Computed values

| Formula | Symmetry | Functional | Average volume per atom [Å³/atom] | measured |
|---|---|---|---|---|
| tetragonal MgZr2Cu2 | P4_2/mnm | DFT (r2SCAN) | 17.9 | - |
| monoclinic C15H14ClN5O4 | C2/c | r²SCAN+rVV10 | 9.4 | - |
| rhombohedral La3ScNi8 | R3m | DFT (r2SCAN) | 15.6 | - |
| hexagonal Hf6FeSi2 | P-62m | DFT (r2SCAN) | 18.6 | - |
| Fr2RbInF6 | Fm-3m | DFT (r2SCAN) | 21.6 | - |
| Sc8CoAl2 | Immm | DFT (r2SCAN) | 21.1 | - |
| triclinic AgZn2Ga8 | P-1 | DFT (r2SCAN) | 17.6 | - |
| PrNi2Sb2 | I4/mmm | DFT (r2SCAN) | 20.2 | - |
| monoclinic C14H10ClNO2 | Cc | r²SCAN+rVV10 | 10.4 | - |
| half-Heusler MnCoSb | F-43m | DFT (r2SCAN) | 16.6 | - |
| monoclinic VPd2Pt3 | P2_1/m | DFT (r2SCAN) | 14.8 | - |
| orthorhombic PdSi2 | Cmce | DFT (r2SCAN) | 15.4 | - |
| monoclinic W2Ru3Ir3 | Pm | DFT (r2SCAN) | 14.2 | - |
| Ir6Be5Si | Immm | DFT (r2SCAN) | 11.1 | - |
| monoclinic MnTiVS4 | Cm | DFT (r2SCAN) | 17.7 | - |
| Ba2CeZnS5 | Cmc21 | r²SCAN+rVV10 | 26.1 | - |
| orthorhombic V3WIr4 | Pmmm | DFT (r2SCAN) | 14.0 | - |
| C5H6N2NiO6 | P-1 | r²SCAN+U+rVV10 | 9.2 | volume 9.54 Å³/atom (200 K, diffraction) |
| Ag3AuZn3 | Cmmm | DFT (r2SCAN) | 16.8 | - |
| monoclinic Ba6RhSe2I3 | C2/m | r²SCAN+rVV10 | 39.5 | - |
| trigonal RbAgScBr6 | P312 | r²SCAN+rVV10 | 34.0 | - |
| hexagonal CaZnPb | P6_3/mmc | DFT (r2SCAN) | 26.1 | - |
| monoclinic Hf3Zr2Sn2 | C2/m | DFT (r2SCAN) | 22.1 | - |
| tetragonal InThNS2 | P4/nmm | DFT (r2SCAN) | 21.0 | - |
| cubic Rb2UZrO6 | Fm-3m | DFT (r2SCAN) | 15.1 | - |
| orthorhombic Ti3NSe | Cmcm | DFT (r2SCAN) | 13.4 | - |
| monoclinic Ag8InGa4 | C2/m | DFT (r2SCAN) | 17.4 | - |
| monoclinic Cs4OBrF | P2_1/m | r²SCAN+rVV10 | 35.0 | - |
| tetragonal MoCr5Si2 | P-4m2 | DFT (r2SCAN) | 12.2 | - |
| K3NpBr6 | P21/c | r²SCAN+rVV10 | 35.6 | - |
| cubic La4RuIn | F-43m | DFT (r2SCAN) | 30.0 | - |
| tetragonal V2FePtN | P4/mmm | DFT (r2SCAN) | 11.9 | - |